Calculations on rhombohedral La2 Ni3 Rh1 (R-3m) with r2SCAN meta-GGA yield an average volume per atom of 17 Å³/atom.
Calculations on triclinic Mn2 O5 Ti1 (P-1) with r²SCAN+U yield an average volume per atom of 11 Å³/atom.
Calculations on monoclinic F5 I1 Rb2 Sn2 (Cm) with HSE06 hybrid DFT yield an average volume per atom of 28 Å³/atom.
Calculations on orthorhombic As2 Ba2 Li1 Mg1 (Ibam) with r2SCAN meta-GGA yield an average volume per atom of 27 Å³/atom.
Calculations on BiSb(BO3)2 (Pc) with r2SCAN meta-GGA yield an average volume per atom of 13 Å³/atom.
Calculations on tetragonal Be1 F4 Mn1 (I41/a) with r2SCAN meta-GGA yield an average volume per atom of 10 Å³/atom.
Calculations on tetragonal Ag2 Be3 Te4 (P-4m2) with r2SCAN meta-GGA yield an average volume per atom of 23 Å³/atom.
Calculations on monoclinic As1 Ge1 Mo1 Rh1 (P21/m) with r2SCAN meta-GGA yield an average volume per atom of 16 Å³/atom.
With HSE06+D3, we obtain for BiCmBr6 (R3) an average volume per atom of 33 Å³/atom.
Calculations on rhombohedral Cl2 Lu2 Os1 (R-3m) with r²SCAN+rVV10 yield an average volume per atom of 22 Å³/atom.
Calculations on trigonal I2 In1 La2 (P-3m1) with r²SCAN+rVV10 yield an average volume per atom of 39 Å³/atom.
Calculations on tetragonal Ba1 Mo1 O3 (P4/mmm) with r²SCAN+U yield an average volume per atom of 14 Å³/atom.
With r2SCAN meta-GGA, we obtain for orthorhombic Ag1 H1 Se1 (Ama2) an average volume per atom of 20 Å³/atom.
With r²SCAN+rVV10, we obtain for monoclinic S4 Sc1 Tl1 Zr1 (C2/c) an average volume per atom of 24 Å³/atom.
With DFT (PBE), we obtain for SmTmO3 (Pnma) an average volume per atom of 14 Å³/atom.
With rev-vdW-DF2, we obtain for TlMoBr4 (C2) an average volume per atom of 30 Å³/atom.
With r²SCAN+D4, we obtain for triclinic I1 Mo1 O7 Sc1 (P-1) an average volume per atom of 15 Å³/atom.
With DFT (PBE), we obtain for tetragonal Cl2 Fe2 O4 Sr3 (I4/mmm) an average volume per atom of 16 Å³/atom.
Calculations on cubic Ag3 Cu1 I4 (P-43m) with HSE06 hybrid DFT yield an average volume per atom of 34 Å³/atom.
With r²SCAN+U, we obtain for orthorhombic Cr1 F1 O1 (Pnma) an average volume per atom of 11 Å³/atom.
Calculations on tetragonal H2 Ir1 Tm1 (P4/mmm) with r2SCAN meta-GGA yield an average volume per atom of 11 Å³/atom.
With DFT (PBE), we obtain for FeCr2S4 (C2/m) an average volume per atom of 15 Å³/atom. Experimentally, FeCr2S4 (Fd-3m) has a volume of 17.83 Å³/atom (diffraction).
With r2SCAN meta-GGA, we obtain for rhombohedral Ba1 Co2 O8 P2 (R-3) an average volume per atom of 12 Å³/atom. In experiments on it, the volume is 12.15 Å³/atom (298 K, diffraction).
Calculations on tetragonal B4 Ta1 (P4/mbm) with DFT (PBE) yield an average volume per atom of 9 Å³/atom.